Crystal	Space group	Case	measured	Theory	Result
zinc-blende cadmium selenide	-	-	CdSe (P63mc): volume = 28.05 Å³/atom (diffraction)	DFT-LDA	volume 27.5 Å³ per atom
NaBiS2 (sodium bismuth sulfide)	Fdd2, No. 43	-	NaBiS2 (alloy, Fm-3m): band gap = 1.4 eV (nanostructure, optical absorption)	DFT (PBEsol)	calculated smallest direct gap 1.256 eV
ordered Ga0.6Al0.4P	R3m, No. 160	-	-	PET-OMat-S (machine-learned potential)	energy of formation -0.50 eV per atom
TiSn2S6	-	ultrathin sheet, both in-plane lattice constants changed by +0.75%	-	DFT-LDA	electron affinity 6.06 eV